First-principles data

r2SCAN predicts that cubic BaGe2 (#227) has a net magnetic moment μ of 0.00 μ_B/atom.

r2SCAN+rVV10 gives cubic HgBaI2 (#225) a net magnetic moment μ of 0.00 μ_B/atom.

r2SCAN gives orthorhombic Ti2HfN3 (#71) a net magnetic moment μ of 0.00 μ_B/atom.

r2SCAN predicts that tetragonal BiY2O2 (#139) has a net magnetic moment μ of 0.00 μ_B/atom.

r2SCAN+rVV10 predicts that orthorhombic RaCsSb (#62) has a net magnetic moment μ of 0.00 μ_B/atom.

r2SCAN predicts that monoclinic WMgO4 (#5) has a net magnetic moment μ of 0.00 μ_B/atom.

r2SCAN predicts that LiMgPdSn-type CoFeMnGe has a net magnetic moment μ of 1.01 μ_B/atom. In experiments on it, the saturation moment per atom is 0.95 μB (quaternary Heusler, Y type, quoted from earlier experiment).

PBEsol predicts that Cs2YAcO4 (P3m1) has a net magnetic moment μ of 0.00 μ_B/atom.

r2SCAN gives K3CdAsSe (Pmc21) a net magnetic moment μ of 0.00 μ_B/atom.

HSE06+D3 predicts that trigonal GaTlNH (#156) has a net magnetic moment μ of 0.00 μ_B/atom.

r2SCAN gives tetragonal RhNbTiH2 (#129) (remark: the magnetic order is undecided) a net magnetic moment μ of 0.00 μ_B/atom.

r2SCAN predicts that RbMoO3(OH) (P1) has a net magnetic moment μ of 0.00 μ_B/atom.

r2SCAN predicts that orthorhombic NbTaN2F2 (#25) has a net magnetic moment μ of 0.00 μ_B/atom.

r2SCAN+rVV10 predicts that monoclinic NbNa3Se4 (#5) has a net magnetic moment μ of 0.00 μ_B/atom.

HSE06 gives monoclinic ScCuSeS (#12) a net magnetic moment μ of 0.00 μ_B/atom.

r2SCAN predicts that Nd3CuGeO7 (P63) (remark: 4f moments left out) has a net magnetic moment μ of 0.00 μ_B/atom.

r2SCAN gives ScRhPd2H2 (C2) a net magnetic moment μ of 0.00 μ_B/atom.

r2SCAN gives cubic Os2HfSc (#225) a net magnetic moment μ of 0.00 μ_B/atom.

r2SCAN gives tetragonal ZnSe2C2N2 (#92) a net magnetic moment μ of 0.00 μ_B/atom.

PBEsol gives monoclinic Na2N2O5 (#5) a net magnetic moment μ of 0.00 μ_B/atom.

r2SCAN+rVV10 predicts that rhombohedral RbCsI2 (#166) has a net magnetic moment μ of 0.00 μ_B/atom.

r2SCAN gives tetragonal AlIn2ZnLa (#107) a net magnetic moment μ of 0.00 μ_B/atom.

r2SCAN+rVV10 gives orthorhombic Ti2SrBaO6 (#38) a net magnetic moment μ of 0.00 μ_B/atom.

r2SCAN+rVV10 predicts that tetragonal BaLi2GeSe4 (#121) has a net magnetic moment μ of 0.00 μ_B/atom.

r2SCAN+rVV10 predicts that tetragonal Tl2K3Cl5 (#123) has a net magnetic moment μ of 0.00 μ_B/atom.

r2SCAN+rVV10 gives RbAl3Te5 (Cm) a net magnetic moment μ of 0.00 μ_B/atom.

r2SCAN gives NaTaWB6 (P-6m2) a net magnetic moment μ of 0.00 μ_B/atom.

r2SCAN predicts that tetragonal MnMg2SbN (#123) has a net magnetic moment μ of 0.00 μ_B/atom.

r2SCAN+rVV10 predicts that trigonal Bi2Pb2Se5 (#164) has a net magnetic moment μ of 0.00 μ_B/atom.

r2SCAN gives tetragonal Ag8Yb (#139) a net magnetic moment μ of 0.00 μ_B/atom.

r2SCAN+rVV10 predicts that trigonal AlOsNaH6 (#149) has a net magnetic moment μ of 0.00 μ_B/atom.

PBEsol predicts that monoclinic Ti2Li3O5 (#12) has a net magnetic moment μ of 0.00 μ_B/atom.